First-principles data

DFT (PBEsol) run on β-Li3TaO4 in #15, +2% uniaxial strain along [001], other dimensions held finished: E(ε) − E(0) = 2.039 meV atom⁻¹, σ (uniaxial, tension positive) = 4.011 GPa
DFT (PBEsol) run on HfPd in #129 finished: enthalpy of formation = -0.63 eV per atom; vs measured: HfPd (Cmcm): formation enthalpy = -134.8 kJ/mol (high-temperature mixing calorimetry at 1400 K)
DFT (r2SCAN) run on Hf2Co3Ga in #166 finished: average volume per atom = 13.8 Å^3/atom
DFT (PBEsol) run on CrPd4Au3 in #139, spins ferromagnetic finished: unit-cell edge length a = 3.984 Å, unit-cell parameter c = 15.39 Å, mass density = 14.52 g/cm^3, mean NN distance = 2.743 Å
r²SCAN+D3(BJ) run on CH3N3O2Se in #2, at 8 GPa finished: lowest optical-branch frequency at the BZ center (negative for an imaginary mode) = 60.31 cm⁻¹
PET-OMat-S (machine-learned potential) run on Zn4Sn2Te3Se3 in C2/m finished: average volume per atom = 27.8 Å^3/atom
DFT (r2SCAN) run on orthorhombic CaZrO3 in #62, -0.8% uniaxial strain along [010] finished: longest O–neighbour distance in the first coordination sphere = 2.449 Å, average transverse strain = 0.179 %
r²SCAN+rVV10 run on alpha-GeSe, +1.5% biaxial strain in the (001) plane finished: E(ε) − E(0) = 1.688 meV atom⁻¹, mean in-plane normal stress in the tension-positive convention = 0.755 GPa
DFT-LDA run on AlH3 in #167, at 5 GPa finished: average volume per atom = 7.0 Å^3/atom; vs measured: AlH3 (Pnnm) at ambient pressure: volume = 9.52 Å³/atom (293 K, diffraction)
AM05 run on TiMo5 in #164 finished: electronic DOS in a window of about ±0.2 eV centered on the Fermi energy = 0.533 states/eV per atom
DFT (PBEsol) run on Cd3ZnS2Te2 in #160 (remark: doubtful: the gap is so narrow that the bands may be crossed or inverted) finished: calculated direct band gap = 0.058 eV
DFT (PBEsol) run on NiTi austenite finished: 589 nm reflectivity = 33.66 %, extinction coefficient at 589 nm = 1.442, real part of the complex refractive index at 193 nm = 0.936